Calculated properties

compound	space group	case	theory	remark	result	observed
GaNbS4	P2/m, no. 10	-1.5% biaxial strain in the (100) plane	LDA	-	computed Eg 0.00 eV	-
MgSn2O3	-	isolated sheet	PBE	-	CBM depth below vacuum 2.54 eV	-
TaNbO5	P2/m, no. 10	+1.5% shear strain between [001] and [010]	r²SCAN	doubtful	electron effective mass m* 0.72 m₀	-
rutile MgF2	P42/mnm	-	PBEsol	-	density 3.135 g cm⁻³; average nearest-neighbour interatomic distance 1.991 Å; cell length a 4.641 Å; c lattice constant 3.064 Å; average distance from the Mg site to its 6 nearest neighbors 1.999 Å	density = 3.14 g/cm³ (293 K), a = 4.621 Å (tetragonal)
CdZnO2	P3m1, no. 156	-1.5% biaxial strain in the (0001) plane	PBEsol	without LO-TO splitting	highest-frequency Γ mode without LO–TO splitting 550 cm-1	-
RhCu2	P-3m1, no. 164	on the lattice of RhCo2	LDA	-	computed Eg 0.00 eV	-
Ga3PAs2	I-4m2, no. 119	-	HSE06	-	computed direct band gap 1.484 eV	-
Pb2SiGeN4	P3m1, no. 156	+2% biaxial strain in the (0001) plane, other dimensions held	PBE+D3(BJ)	-	average nearest-neighbour interatomic distance 1.946 Å; distance from lead to the closest atom in its first coordination shell 2.271 Å; maximum distance from Pb to its first-shell neighbors 2.275 Å	-
ScAlO3	R32	-	MACE-MPA-0 (machine-learned potential)	-	lowest zone-centre optic mode frequency (negative when imaginary) 166.2 cm-1	-
PdNi9Al2	P4/mmm, no. 123	-1% biaxial strain in the (001) plane	PBE	-	cell length a 3.564 Å; c lattice constant 10.85 Å; density 8.295 g cm⁻³; average nearest-neighbour interatomic distance 2.515 Å; distance from aluminum to the closest atom in its first coordination shell 2.515 Å; maximum distance from Al to its first-shell neighbors 2.520 Å	-
Pt2Bi3	P63/mmc	-	r²SCAN	-	DOS within ~0.2 eV of EF 0.456 states/eV per atom	-
In6AlGaP8	Amm2, no. 38	-	r²SCAN	-	E_f -0.08 eV/atom	-
BiCoO3	R3c, no. 161	-2% biaxial strain in the (0001) plane	PBEsol	-	volume 10.7 Å³/atom	-
B2 PdAl	Pm-3m, no. 221	+0.5% biaxial strain in the (110) plane	MACE-MPA-0 (machine-learned potential)	without LO-TO splitting	highest-frequency Γ mode without LO–TO splitting 212 cm-1	-
GeSiO4	Cmmm, no. 65	+0.5% biaxial strain in the (100) plane	PBE	-	static εr 13.9	-
KGdCr2O6	P4/mmm, no. 123	-4.5% biaxial strain in the (001) plane	PET-OMat-S (machine-learned potential)	-	volume 10.9 Å³/atom	-
ZrTi3Si3Ge	Pm, no. 6	-	PBEsol	-	volume 15.5 Å³/atom	-
rock-salt ScP	-	-	PET-OMat-S (machine-learned potential)	-	modulus of rigidity (Hill average) 59.36 GPa; Young's modulus (Voigt–Reuss–Hill average) 146.3 GPa; elastic stiffness coefficient c11 207.3 GPa; elastic stiffness coefficient c12 33.14 GPa; elastic stiffness coefficient c44 45.73 GPa	-
Tl4PbTe3	I4/mcm, no. 140	-	PBE0	-	computed direct band gap 1.071 eV	band gap = 0.19 eV (tetragonal, single crystal, ellipsometry / UV-vis diffuse reflectance)
Mg2Zn3O5	Imm2	-1.5% biaxial strain in the (010) plane	PBEsol	-	directional harmonic mean hole mass ⟨1/mh*⟩⁻¹ 1.238 m₀; total energy per atom referenced to zero strain 3.812 meV/atom; direction-averaged in-plane stress σip (positive for tension) -3.235 GPa	-
WReS4	P-6m2, no. 187	at 2 GPa	r²SCAN	-	DOS within ~0.2 eV of EF 0.565 states/eV per atom	-
RuPd2Co3Si3	Amm2, no. 38	+2.25% shear strain between [001] and [100]	PBEsol	-	DOS within ~0.2 eV of EF 0.882 states/eV per atom; spin polarisation near the Fermi level -29.72 %; highest spin moment of any atom 0.778 μB; total energy per atom referenced to zero strain 1.913 meV/atom; shear stress 2.221 GPa	-
Si2C	P3m1, no. 156	at 2 GPa	LDA	-	DOS within ~0.4 eV of EF 0.151 states/eV per atom	-
SiGe	P3m1	+1.2% uniaxial strain along [11-20]	PBEsol	without LO-TO splitting	highest-frequency Γ mode without LO–TO splitting 476 cm-1	Si0.5Ge0.5 (diamond-type random alloy, Fd-3m): highest zone-centre phonon = 490 cm⁻¹ (film, 300 K, Raman scattering)
ZrHfCN	Cm	-	rev-vdW-DF2	doubtful: it includes the strain energy of another functional's geometry	E_f -1.54 eV/atom	-
C15b MgGdNi4	-	-	PET-OMat-S (machine-learned potential)	-	E_f -0.37 eV/atom	-
CoNiSb6	C2/m, no. 12	+2% biaxial strain in the (001) plane	PBE	-	volume 24.8 Å³/atom	-
WTiO4	Cmmm, no. 65	+0.8% uniaxial strain along [010]	PBEsol	-	volume 10.8 Å³/atom	-
zinc-blende ZnSe	F-43m	-	LDA	-	computed Eg 1.21 eV	band gap = 2.58 eV (sphalerite, at Γ)
Ba3ZrHf2O9	P-3m1	-	r²SCAN	-	volume 14.7 Å³/atom	-
L10 FePd	-	at 10 GPa	PBE	-	computed Eg 0.00 eV	-
WC-type NbN	-	+0.5% uniaxial strain along [0001]	PBE	without LO-TO splitting	highest-frequency Γ mode without LO–TO splitting 515 cm-1	-